Computed values

Cs2PbZnO4 (Pca21), spin-unpolarized; r2SCAN; average volume per atom 20.3 Å³/atom
Y2Fe3Si6 (P-3m1), V_Fe^0 center, in the iron-rich limit; r2SCAN; energy of formation 1.14 eV
rock-salt CaTe; HSE06; calculated bandgap energy 2.29 eV [lab value: optical gap 4.1 eV]
BaThRe4Si4C2 (P4/mmm); r2SCAN; net spin moment 0.00 Bohr magnetons per atom
Ru2FeSn (Fm-3m), (1 1 0) surface; r2SCAN; E_vac − EF 4.47 eV
BaIr4Sn2Sb10 (C2/m); r²SCAN+rVV10; average volume per atom 24.1 Å³/atom
CaCuN (P42/mmc), ion: Ca, by: vacancy, directions: 1; r²SCAN (on a learned potential's structures, which DFT didn't relax again where its forces were small, with any size correction from that potential's own relaxations); activation energy for calcium migration by the vacancy mechanism along the most favourable path 1.21 eV
Bi2Mo5O18 (C2); r²SCAN+rVV10; net spin moment 0.00 Bohr magnetons per atom
WAs6O12 (R-3); r2SCAN; average volume per atom 15.4 Å³/atom
Ga6SnO10F2 (C2/m); G0W0 from r²SCAN (with r²SCAN's spin-orbit coupling added); minimum vertical band gap from one-shot GW with spin-orbit coupling 4.65 eV; calculated energy of the minimum direct gap above Eg in G₀W₀ with SO coupling 0.03 eV
Ag16AuB15O32 (P1); r²SCANh; calculated lowest direct bandgap 1.84 eV; theoretical density 4.73 g/cm³
Au5Bi2Sb4 (P-3m1); r²SCAN+D4; formation energy 0.01 eV/atom
NiIrPd6 (Fm-3m); r2SCAN; theoretical density 12.83 g/cm³; cohesive energy 4.47 eV/atom
ZrSiS4 (C2/m); r2SCAN; calculated bandgap energy 1.47 eV
Zr3Mo2Si3C (P63/mcm); r2SCAN; average volume per atom 15.3 Å³/atom
CuAg5 (P-62m); r2SCAN; shear modulus 28 GPa; modulus of elasticity in tension 78 GPa
Ga5IrSi3O15 (P21/m), (0 0 1) surface; r2SCAN; surface energy 0.62 J m-2
BaPt2Sn (P63/mmc); r2SCAN; net spin moment 0.00 Bohr magnetons per atom
Hf3H2S2 (I-4m2); r2SCAN; theoretical density 10.13 g/cm³; cohesive energy 5.24 eV/atom; Fermi-level density of states 0.162 per eV per atom
SnBiSb2 (R3m); r²SCAN+rVV10; formation energy 0.04 eV/atom
YCuO2 (Pnma), spin-unpolarized; r²SCAN+U; average volume per atom 14.4 Å³/atom
Co3Rh3Al2 (P4/mmm); r2SCAN; energy above the convex hull of competing phases 21 meV per atom
EuAg7ZnIn7Te12Se4 (P1); r²SCAN+rVV10; theoretical density 5.94 g/cm³; energy above the convex hull of competing phases 57 meV per atom; cohesive energy 3.13 eV/atom
AgF3 (P3221); r2SCAN; formation energy -1.15 eV/atom